PBE predicts that neutral H in an interstitial position ($\mathrm{H_{i}}$) in rhombohedral LiYNCl [R3m] (28 atoms per supercell) has a calculated largest gap near E$_{F}$ of 2.973 eV and a calculated ε(lowest unoccupied) − ε(highest occupied) of 0.366 eV.

When bulk LiNiO2 (R-3m) is measured, the band gap is 0.4 eV (powder). r2SCAN predicts that the (001) surface of LiNiO2 [I41/amd] (6.2 Å film) has a calculated bandgap of 0.00 eV.

PBE+D3(BJ) predicts that Bi substituting for S in Sn2SSe3 [P3m1] (1 in 4) has a lattice constant a of 3.839 angstrom, a length of lattice vector c of 11.82 angstrom, an avg. dopant–NN distance (3 neighbors) of 2.869 angstrom and a volume change per atom of 1.547 %.

MACE-MPA-0 (machine-learned potential) gives trigonal Cu$_{2}$InAlO$_{4}$ [P$\bar{3}$m1] a ΔE$_{f}$ of -1.64 eV per atom.

Measurements on BN (F-43m) find a = 3.615 Å (zincblende, 298 K) and a density of 3.48 g/cm³ (cubic, theoretical full density). PBE predicts that c-boron nitride has a lattice constant a of 3.622 angstrom, a theoretical density of 3.469 g/cm3, a nearest-neighbor distance averaged over all atoms of 1.568 angstrom and a shortest interatomic distance d$_{min}$ of 1.568 angstrom.

PET-OMAD-S (machine-learned potential) gives Ta2NbC3 [P-3m1] a bulk modulus B$_{0}$ of 295 GPa.

r2SCAN+rVV10 gives rhombohedral ScInO$_{3}$ [R$\bar{3}$] a θ$_{D}$ from elastic constants of 536.9 K.

PBE+D3(BJ) predicts that trigonal La$_{3}$ScGa$_{2}$Te$_{9}$ [P31m] has a volume of 35.7 A^3/atom.

r2SCAN predicts that orthorhombic CoNi$_{2}$Si$_{6}$(100) surface [Immm] (7.6 Å thick) has a work function of 5.00 eV.

PBE predicts that a C atom occupying a N lattice site ($\mathrm{C_{N}}$) (site 3 of 4) in α-germanium nitride (1-in-16 replacement) (remark: doubtful) has a total spin moment per cell of 0.500 μ_B and a largest atomic spin magnetic moment of 0.126 μ_B.

r2SCAN predicts that neutral Cu in an interstitial position ($\mathrm{Cu_{i}}$) in rhombohedral ordered Sn$_{0.2}$Si$_{0.8}$C [R3m] (40-atom cell, chemical potentials of the pure elements) has a formation energy of 5.48 eV.

In experiments on bulk PbO (phase not stated), the band gap is 1.9 eV (298 K). LDA predicts that a nanosheet of orthorhombic lead(II) oxide [Pmn2$_{1}$] (number of layers: 1) has a calculated bandgap of 2.32 eV.

r2SCAN gives rock salt lithium chloride(110) surface (3.6 Å thick) a nearest-neighbor distance averaged over all atoms of 2.295 angstrom, an extent of the slab's atomic coordinates along the surface normal of 1.927 angstrom and a shortest interatomic distance d$_{min}$ of 2.295 angstrom.

PBE predicts that monoclinic ordered Hf$_{0.5}$Ti$_{0.5}$O$_{2}$ [P2/c] has a shortest interatomic distance d$_{min}$ of 1.893 angstrom.

PET-OMat-S (machine-learned potential) gives tetragonal lutetium nickel borocarbide [I4/mmm] a volume of 10.5 A^3/atom.

PBEsol gives monoclinic CoAl$_{7}$(010) surface [C2/m] (4.3 Å thick) a calculated bandgap of 0.00 eV.

PBEsol predicts that rhombohedral ordered Sn$_{0.25}$Ge$_{0.75}$(11$\bar{2}$0) surface [R3m] (8.3 Å film with H-terminated surfaces) has an E$_{vac}$ − E$_{CBM}$ of 3.71 eV.

PBE predicts that the (010) surface of WMoSi4 [P21/m] (4.6 Å film) has a DOS within ~0.2 eV of E$_{F}$ of 0.658 states/eV per atom.

PBE+U gives monoclinic AlInGa₂Zn₂O₈ [No. 12] a volume of 11.1 A^3/atom.

SevenNet-0 (machine-learned potential) gives rhombohedral BaPbS$_{2}$ [R$\bar{3}$m] a ΔE$_{f}$ of -1.34 eV per atom.

PBE predicts that tetragonal ordered Hf$_{0.5}$Ti$_{0.5}$N(110) surface [P4/mmm] (4.4 Å thick) (remark: doubtful: it includes the strain energy of another functional's geometry) has an E$_{surf}$ of 1.38 J m-2.

PBEsol predicts that a neutral Al-on-Ga antisite ($\mathrm{Al_{Ga}}$) in trigonal ScGaAl$_{2}$N$_{4}$ [P3m1] (32 atoms per supercell) has a mean radial displacement of the defect's first coordination shell (positive outward) of -0.046 angstrom and a maximum change in position of a host atom of 0.048 angstrom.

PBEsol gives tetragonal ordered Hf$_{0.5}$Zr$_{0.5}$C(110) surface [P4/mmm] (9.3 Å thick) (remark: doubtful: the k-mesh, or the interpolation on it, may be too coarse) a DOS within ~0.2 eV of E$_{F}$ of 0.155 states/eV per atom.

LDA gives the (11-20) surface of Al2PAs [P3m1] (5.9 Å film) an E$_{vac}$ − E$_{CBM}$ of 4.60 eV.

PBE gives monoclinic Li$_{4}$CuCoO$_{4}$ [P2/m] a calculated ε(lowest unoccupied) − ε(highest occupied) of 0.000 eV.

PBE gives the (11-20) surface of Nb2CN [P3m1] (8.3 Å film) a work function of 3.84 eV.

LDA gives a Ga atom occupying a Pb lattice site ($\mathrm{Ga_{Pb}}$) in tetragonal PbSi$_{2}$N$_{4}$ [I$\bar{4}$2d] (1-in-4 replacement) (remark: doubtful: the moment doesn't fit the electron count, so bands are partly filled on this k-mesh) a calculated largest gap near E$_{F}$ of 1.036 eV and a calculated ε(lowest unoccupied) − ε(highest occupied) of 0.000 eV.

HSE06@PBE predicts that a nanosheet of tetragonal LaOBiS$_{2}$ (2 ML) has an ionization potential of 5.42 eV.

r2SCAN predicts that a sheet of Bi3Sb3Se3TeS5 (remark: doubtful: it includes the strain energy of another functional's geometry) has a ΔE$_{f}$ of -0.29 eV per atom.

PBE0@PBE predicts that a sheet of Bi2Sb2SeSTe4 [Cm] (3 layers) (remark: doubtful) has an ionization potential of 5.95 eV.

Experimentally, bulk SnS (orthorhombic, Pnma) has a band gap of 1.1 eV (approximate). PBE gives α-tin monosulfide(010) surface (8.0 Å thick) a calculated bandgap of 1.05 eV.

PBEsol predicts that monoclinic Y$_{2}$Sc$_{2}$InN$_{5}$(100) surface [C2/m] (9.5 Å thick) has a nearest-neighbor distance averaged over all atoms of 2.110 angstrom, an extent of the slab's atomic coordinates along the surface normal of 8.178 angstrom and a shortest interatomic distance d$_{min}$ of 2.009 angstrom.